r2SCAN run on FePtMnNi (space group No. 47) finished: mean density of states in a window of roughly ±0.2 eV centred on EF = 0.507 states/eV per atom, Fermi-surface average of vF = 4.846 10⁵ m/s, spin polarisation near the Fermi level = -39.69 %, largest local spin magnetic moment μ_spin = 3.834 μ_B
LDA run on WMo₃Se₈ (space group No. 187), [0001], [112̄0] shear strain component = +1.5% finished: energy relative to the unstrained structure = 0.313 meV atom⁻¹, τ_shear = 0.336 GPa
PBE run on CdZnSeTe (space group No. 160) (remark: without LO-TO splitting) finished: highest-frequency Γ mode without LO–TO splitting = 173 cm-1
PBE+U run on Ba₅SrMn₆O₁₈ (space group No. 187) finished: volume = 13.3 Å^3/atom
r2SCAN run on YScGaN₃ (space group No. 156) finished: elastic stiffness coefficient c13 = 95.78 GPa, elastic stiffness coefficient c33 = 396.8 GPa, elastic stiffness coefficient c44 = 83.54 GPa, Poisson's ratio (Hill) = 0.323, longitudinal acoustic velocity (polycrystalline average) = 7.224 km/s, transverse elastic wave velocity in the polycrystal = 3.693 km/s
PBE run on kagome LuMn₆Sn₆, AFM stacking of FM (0001) layers finished: a-axis length = 5.469 Å, c = 8.961 Å, ρ_calc = 8.705 g/cc, average nearest-neighbor distance ⟨dNN⟩ = 2.767 Å [observed: LuMn6Sn6 (P6/mmm): a = 5.507, c = 8.994 Å]
PBEsol run on HgGaSSe, 2D sheet, +1% in-plane biaxial strain finished: mean density of states in a window of roughly ±0.2 eV centred on EF = 0.403 states/eV per atom
PBEsol run on double perovskite Cs2CuBiCl6 (space group Fm-3m), at 8 GPa finished: volume = 23.9 Å^3/atom